vdW-DF-C09 predicts that hexagonal Ti3Cu4SiGe (P-6) (with the lattice vectors of Hf3Cu4SiGe) has an electronic DOS in a window of about ±0.2 eV centered on the Fermi energy of 0.527 states/eV per atom.
mBEEF predicts that tetragonal CrPd9Au2 (I4/mmm) (I4/mmm ordering, 67% unlike pairs) (remark: doubtful) has an electronic DOS in a window of about ±0.4 eV centered on the Fermi energy of 1.156 states/eV per atom and a largest single-site spin moment (m_max) of 3.522 μB.
HSE06 hybrid DFT predicts that monoclinic Ba2Sr4N3H3 (C2/m) (biaxially strained by +0.5% in the (010) plane) has a cell parameter a of 6.579 Å, a b-axis lattice constant of 11.36 Å, a c of 6.705 Å, a density of 4.443 g cm⁻³, an average distance from each atom to its closest neighbor of 2.630 Å and a shortest N–neighbor distance in the first coordination shell of 2.550 Å.
SevenNet-0 (machine-learned potential) gives SrCaRu2O6 (C2/m) an E_form of -1.79 eV/atom.
HSE06 hybrid DFT predicts that SmS2 (P21/c) has a net magnetic moment μ of 1.67 μB per atom.
r2SCAN meta-GGA gives La4In5S13 (Pbam) an incompressibility of 69 GPa.
AM05 gives orthorhombic BaCoO2 (Cmme) an electronic DOS in a window of about ±0.4 eV centered on the Fermi energy of 0.892 states/eV per atom and a largest single-site spin moment (m_max) of 2.037 μB.
HSE06 hybrid DFT gives tetragonal BaSrFe2O6 (P4/mmm) (parallel magnetic moments) a largest single-site spin moment (m_max) of 3.701 μB.
DFT (PBEsol) predicts that FeNi4Zn3 (P4/mmm) has an electronic DOS in a window of about ±0.2 eV centered on the Fermi energy of 0.530 states/eV per atom, a near-E_F spin polarization of -27.44 %, a largest single-site spin moment (m_max) of 2.567 μB, a magnetocrystalline anisotropy per atom (positive favours an easy axis over an easy plane) of 0.020 meV atom⁻¹, a MCA energy density (+ easy axis, − easy plane) of 0.289 MJ/m³ and an orbital moment m_orb of the most strongly magnetic element of 0.062 μB.
DFT (PBEsol) gives LaTaN2O (Fmmm) (-3% uniaxial strain along [100]) a calculated E_g (direct) of 0.802 eV. Experimentally, unstrained LaTaN2O (alloy, Imma) has a band gap of 2.0 eV (optical measurement).
revPBE0 gives cubic YGaH6 (Fm-3m) a calculated E_g (direct) of 4.894 eV.
PET-MAD-S 1.6+D3(BJ) (machine-learned potential) gives orthorhombic PbZrO3 (lead zirconium oxide) (Amm2) an atomic volume of 14.5 Å^3/atom. Experiment gives it a volume of 14.36 Å³/atom (diffraction).
r2SCAN meta-GGA gives monoclinic BaCa4Te3Se2 (Cm) (biaxially strained by +1.2% in the (010) plane) (remark: doubtful) an average electron effective mass of 0.40 m₀.
DFT-LDA gives tetragonal UGeTe (I4/mmm) a net magnetic moment μ of 0.53 μB per atom.
r2SCAN+D3(BJ) gives monoclinic CuSnO2 (C2/m) an atomic volume of 16.5 Å^3/atom.
rev-vdW-DF2 predicts that tetragonal PbS (lead sulphide) (I4/mmm) (remark: doubtful: two programs disagree under rev-vdW-DF2) has an incompressibility of 57 GPa. When PbS (rock salt, Fm-3m) is measured, the bulk modulus is 59.33 GPa (single crystal, from stiffness constants).